Simulation summary

LaCoSi2 [Cmcm] by r²SCAN -> volume per atom 18.0 Å³/atom
monoclinic Nd-Al-Bi compound NdAlBi2 [P21/c] by r2SCAN+rVV10 (remark: 4f moments left out) -> magnetization M 0.00 μB per atom
monoclinic MnSi2O5 [C2/c] by PBEsol+DMFT at 600 K, paramagnetic -> largest single-axis instantaneous local moment from dynamical mean-field theory 4.89 Bohr magnetons, largest screened local moment along one axis from paramagnetic DMFT 4.88 Bohr magnetons, computed energy gap of the paramagnetic state from dynamical mean-field theory 5.6 eV
monoclinic Zn2PN3 [Cc] by r²SCAN -> compression modulus 193 GPa
orthorhombic La-Mo-Ga compound LaMoGa [Cmcm] by r²SCAN -> volume per atom 23.9 Å³/atom
orthorhombic tin selenide SnSe2 [Ibam], NSP calculation by r2SCAN+rVV10 -> volume per atom 32.6 Å³/atom [experiment: SnSe2 (P-3m1): volume 25.74 Å³/atom (diffraction)]
CaMnAl2O6 [C2] by r2SCAN+U -> ρ 3.57 g/cm^3, energy above the convex hull of competing phases 10 meV/atom
monoclinic calcium nickel scandium oxide CaNiScO4 [Pc] by r2SCAN+U -> largest atomic magnetic moment 1.65 Bohr magnetons, saturation magnetic polarisation Js 0.15 T, lowest energy among non-FM spin configurations, referenced to FM 3 meV per magnetic atom
monoclinic BiNbO5 [P21/m] by r2SCAN+rVV10 -> formation energy from the elements -1.98 eV per atom
monoclinic Al7O2F17 [Cc] by r²SCAN -> compression modulus 45 GPa
rhombohedral magnesium tungsten hydride Mg3W2H18 [R-3c] by r2SCANh -> volume per atom 8.2 Å³/atom
Ca3LaAlAs4 [Pcca] by r²SCAN -> computed bandgap 0.35 eV
monoclinic AlO4N [P21] by r²SCAN -> ρ 1.90 g/cm^3, energy above the convex hull of competing phases 45 meV/atom, cohesion energy 4.72 eV per atom
orthorhombic iron telluride FeTe2(410) surface [Pnma], NSP calculation by r2SCAN+rVV10 -> VBM depth below vacuum 4.68 eV
monoclinic copper gold selenide Cu2AuSe2 [P21/c] by r2SCAN+rVV10 -> formation energy from the elements -0.05 eV per atom
trigonal Sc3Ag6LaKSbO12 [P312] by r²SCAN -> magnetization M 0.00 μB per atom
orthorhombic Cs3SI [Pnma] by r²SCAN -> formation energy from the elements -1.40 eV per atom
hexagonal chromium nitride CrN(11-22) surface [P-6m2] by r²SCAN -> specific surface energy 1.65 J/m2
triclinic NiCu2TeO5 [P-1] by r2SCAN+U -> formation energy from the elements -0.94 eV per atom
triclinic silver tungsten telluride Ag4WTe4 [P-1] by r2SCAN+rVV10 -> ρ 8.40 g/cm^3, energy above the convex hull of competing phases 44 meV/atom, cohesion energy 3.50 eV per atom, D(EF) 0.09 per eV per atom
Fe4Al2GeSi [P4/mmm] by r²SCAN -> compression modulus 228 GPa
monoclinic SnInCuSiN4 [P21/c] by r2SCAN+rVV10 -> ρ 6.39 g/cm^3, cohesion energy 4.67 eV per atom
Mg2ScTi3S8 [R-3m] by r²SCAN (remark: the magnetic order is undecided) -> largest atomic magnetic moment 0.79 Bohr magnetons, saturation magnetic polarisation Js 0.00 T, absolute value of the spin polarization at EF 0.00 %, lowest energy among non-FM spin configurations, referenced to FM -2 meV per magnetic atom
tetragonal lead hafnium titanium oxide Pb2HfTiO6 [I4mm] by HSE06 -> computed min. direct gap 3.80 eV
LiV2Mo4N8 [Cmcm] by GGA-PBEsol -> shear elastic modulus 179 GPa, modulus of elasticity in tension 441 GPa
hexagonal manganese sulfide MnS [P63/mmc] by r2SCAN+rVV10 -> volume per atom 16.8 Å³/atom [experiment: MnS (F-43m): volume 21.95 Å³/atom (diffraction)]
AgCuFe2Se4 [I-4] by HSEsol -> magnetization M 0.00 μB per atom
orthorhombic nickel gallium arsenide Ni3Ga2As(100) surface [Pmn21], NSP calculation by r²SCAN -> specific surface energy 1.49 J/m2
cubic titanium manganese nickel arsenide TiMn7Ni8As8 [F-43m] by r²SCAN -> compression modulus 132 GPa
orthorhombic Ta-Ir compound TaIr [Cmcm] by r²SCAN -> ρ 18.88 g/cm^3, cohesion energy 8.19 eV per atom, D(EF) 0.519 per eV per atom
BaB5O4 [Pmn21], (110) surface by GGA-PBEsol -> specific surface energy 1.52 J/m2
BaCu2O2 [I41/amd], (100) surface by r²SCAN -> specific surface energy 0.65 J/m2